First-principles data

cubic perovskite RuBaO₃ (Pm3̄m), external pressure of 4 GPa
functional: MACE-MPA-0 (machine-learned potential)
remark: without LO-TO splitting
highest Γ-point phonon frequency: 484 cm-1
experimental value: RuBaO3 (9-layer polytype, R-3m) at ambient pressure: highest zone-centre phonon 625 cm⁻¹ (single crystal, 300 K, Raman scattering)

InN (P6̄m2)
functional: GFN1-xTB (tight binding)
relative energy vs. the wurtzite polymorph: 390.1 meV per atom

Cs2Pb2Br3I3 (Cmmm), +1.5% biaxial strain in the (010) plane
functional: DFT-PBEsol
a-axis length: 12.39 Å
b: 12.56 Å
lattice parameter c: 5.923 Å
calculated density: 4.687 g cm⁻³
nearest-neighbor distance averaged over all atoms: 3.186 Å
minimum first-shell distance around Br: 2.984 Å

Al₅AgS₈ (F4̄3m), external pressure of 6 GPa
functional: DFT-HSE06
theoretical energy gap: 2.45 eV